Calculated properties

crystal; space group; system; experiment; theory; remark; result
VRuCoGa; P4mm; -; VRuCoGa (alloy, Pm-3m): saturation moment per atom 0.21 μB (5 K, VSM magnetisation isotherm up to 40 kOe); DFT (PBEsol); -; total magnetic moment per atom 0.24 μB/atom
VS2H; R3m; +1% uniaxial strain along [1-100]; -; HSE06+D3; -; "unit-cell edge length a 3.111 Å; c-axis lattice parameter 18.93 Å; calculated density 3.668 g/cm³; mean NN distance 2.072 Å; minimum first-shell coordination distance d_min of V 1.785 Å; longest center-to-vertex distance in the V coordination polyhedron 1.801 Å"
chalcopyrite AgGaS2; I-42d; +2% uniaxial strain along [100]; -; WC; -; "energy relative to the unstrained structure 1.092 meV/atom; uniaxial stress σ (positive in tension) 0.802 GPa"
GeS; Pmma; -; GeS (Pnma): refractive index 3.267 (at 589 nm); DFT-LDA; -; "spectral reflectance at 589 nm 21.78 %; refractive index at 589 nm 2.720; absorption index k at 589 nm 0.268; refractive index at 193 nm 1.724; absorption index k at 193 nm 2.551"
SnPbCd₆Se₆Te₂; Pm; -; -; MACE-MPA-0 (machine-learned potential); without LO-TO splitting; ω_max(Γ) 145 cm^-1
MgAl₂Se₄; Aem2; -; -; MS-PBEl; doubtful: it includes the strain energy of another functional's geometry; enthalpy of formation -1.01 eV/atom
zinc-blende CdSe; -; uniaxial [111] strain of +1.5%; unstrained CdSe (P63mc): hole mass 0.6 m_e (density-of-states); OFR2; -; "hole conductivity effective mass (directional harmonic mean) 0.191 m₀; energy relative to the unstrained structure 0.747 meV/atom; uniaxial stress σ (positive in tension) 0.848 GPa"
Ga₂SSe₂; Immm; -; -; r2SCAN meta-GGA; -; atomic volume 20.8 Å³ per atom
RbBrCl₂; R3̄m; (0001) plane strained biaxially by +2%; -; evGW@r2SCAN; -; calculated lowest direct band-gap energy E_dir 6.586 eV
BaIn₂O₄; R3̄m; -; -; DFT-LDA; doubtful: it includes the strain energy of another functional's geometry; enthalpy of formation -2.07 eV/atom
ZrAl6; Fm-3m; -; -; r2SCAN meta-GGA; -; enthalpy of formation -0.21 eV/atom
FePtSe; P-3m1; -; -; DFT-LDA; -; "N(E) within ~0.2 eV of E_F 0.744 states/eV per atom; spin polarization around the Fermi energy 14.66 %; highest spin magnetic moment among all atomic sites 2.317 μB"
C₆F₄I₂; P2₁/c; (001) plane strained biaxially by -1%; -; r2SCAN+rVV10+SOC; -; m_e* 0.75 m₀
V₃Nb₂; R3̄m; -; -; r2SCAN meta-GGA; -; atomic volume 15.2 Å³ per atom
CsHg₂InTe₄; I222; -; -; r2SCAN meta-GGA; -; m_e* 0.28 m₀
VAu3; P63/mmc; -; -; r2SCAN meta-GGA; -; highest spin magnetic moment among all atomic sites 2.584 μB
orthorhombic GeTe; -; under 4 GPa; -; DFT-LDA; -; N(E) within ~0.4 eV of E_F 0.210 states/eV per atom
Ni₂B; P6₃/mmc; -; Ni2B (tetragonal, I4/mcm): formation enthalpy -63.8 kJ/mol (298 K); r2SCAN-L; -; enthalpy of formation -0.07 eV/atom
C₂H₂Cl₄; P2₁/c; under 1.5 GPa; -; r2SCAN+D3(BJ); -; atomic volume 16.0 Å³ per atom
Mg₄IrPtAl₂; P6̄m2; (0001) plane strained biaxially by +2%; -; SCAN+rVV10; -; atomic volume 17.5 Å³ per atom
C7H8P4Te; P21; -; -; HSE06+D3(BJ); doubtful: it includes the strain energy of another functional's geometry; enthalpy of formation 0.18 eV/atom
Sc₄IrCo; P4/mmm; -; -; DFT (PBEsol); -; enthalpy of formation -0.45 eV/atom
Hg2Mg2S3Te; Cm; -; -; r2SCAN meta-GGA; -; "unit-cell edge length a 13.87 Å; b lattice parameter 4.250 Å; c-axis lattice parameter 7.362 Å; calculated density 5.239 g/cm³; mean NN distance 2.514 Å; β (conventional cell) 100.4 degrees"
Rh₃CuAl₄; Pmmm; -; -; PBEsol+DMFT; -; "largest paramagnetic-state d-shell local moment at long times 0.052 μB; highest instantaneous on-site magnetic moment of the d electrons 1.111 μB; quasiparticle mass enhancement 1/Z 1.062"
FeI₃; R3̄; -; -; r2SCAN+rVV10; -; atomic volume 34.9 Å³ per atom
UAsTe; I4/mmm; -; volume 24.74 Å³/atom (diffraction); PET-OMat-S (machine-learned potential); -; atomic volume 24.9 Å³ per atom
Bi2O2S; Pnnm; +1% biaxial strain in the (100) plane; -; DFT (PBEsol); doubtful; hole conductivity effective mass (directional harmonic mean) 0.565 m₀
MnCo₃Al₂; Cmmm; under 8 GPa; -; PBEsol+DMFT; -; "largest paramagnetic-state d-shell local moment at long times 3.119 μB; highest instantaneous on-site magnetic moment of the d electrons 3.365 μB"
Sn₂Se₃; C2/c; -; -; r2SCAN meta-GGA; doubtful: the gap is so narrow that the bands may be inverted; m_e* 0.32 m₀
MgPb₃Sn₂S₆; P3m1; (0001) plane strained biaxially by -0.5%; -; SG4; -; atomic volume 23.4 Å³ per atom
C₂Cl₄N₃P; Cmcm; -3% [001] uniaxial strain, lateral dimensions fixed; -; r2SCAN+D3(BJ); doubtful; m_e* 3.43 m₀
MoP₂; Pa3̄; -; -; vdW-DF-cx; -; enthalpy of formation 0.22 eV/atom